Computed values

compound; space group; system; experiment; functional; remark; result
trigonal Ti4Al2CN; P-3m1; (10-10) biaxial strain, ε = -2.4%; -; GGA-PBEsol; -; volume 13 Å³ per atom
tetragonal MgLa2O4; I4/mmm; +1.6% biaxial (001) strain at constant perpendicular cell length; -; LAK; doubtful; hole mass (harmonic mean over directions) 2.032 m_e
rocksalt scandium monosulfide; -; -; -; DFT-LDA; -; "elastic constant C44 36.35 GPa; Poisson's ratio (Hill average) 0.276; longitudinal speed of sound in a polycrystal 7.264 km/s; transverse speed of sound in a polycrystal 4.041 km/s; elastic Debye temperature 524.6 K"
Al2Te3; -; sheet; -; GGA-PBEsol; -; formation energy -0.3 eV per atom
tetragonal Ga2AlNSb2; I-4m2; (110) biaxial strain, ε = +1%; -; GGA-PBE; -; strain normal to the (110) plane -1.208 %
orthorhombic Ru3Co; Imm2; +1.5% strain applied along the [010] axis; -; PBE+rVV10L; -; volume 13 Å³ per atom
Sb4S3Se3; P2/m; -; Sb4S3Se3 (alloy, Pnma): band gap = 1.33 eV (nanostructure, optical absorption); r2SCAN+rVV10; -; calculated smallest direct gap 0.304 eV
orthorhombic W2MoO9; Cmmm; (100) biaxial strain, ε = -1.5%; -; GGA-PBEsol; -; "energy relative to the unstrained cell 11.13 meV/atom; mean in-plane stress, positive in tension -7.871 GPa"
Ge5Si; P3m1; -; -; HSE; -; calculated band gap 0.9 eV
monoclinic CoPtNi2Si4; Pm; (001) biaxial strain, ε = +2.4%; -; GGA-PBEsol; -; volume 13 Å³ per atom
orthorhombic Al3AsSb2; Imm2; (001) biaxial strain, ε = -1%; -; PBE+D3(BJ); -; calculated band gap 1.0 eV
rutile hafnium oxide; -; at 6 gigapascals; HfO2 (monoclinic, P21/c) at ambient pressure: smallest direct gap = 5.61 eV (powder, 300 K, diffuse reflectance); SCAN; -; calculated smallest direct gap 4.523 eV
orthorhombic Al8P7As; Pmm2; -1% strain applied along the [010] axis; -; GGA-PBE; -; "longest distance from P to its first shell of neighbours 2.394 Å; mean transverse strain 0.247 %"
AgLiCl2; R-3m; -; -; PET-MAD-S 1.6 (machine-learned potential); -; lowest optical phonon at the zone centre (negative if imaginary) 83.90 cm⁻¹
Ca2ScTaO6; Pmm2; -; -; HSE; -; calculated smallest direct gap 4.583 eV
orthorhombic FeCoPtNi; Pmmm; -0.8% strain applied along the [001] axis; -; GGA-PBE; -; "density of states within about 0.2 eV of the Fermi level 0.684 states/eV per atom; spin polarisation near the Fermi level -41.07 %; largest spin moment on one atom 2.886 μB"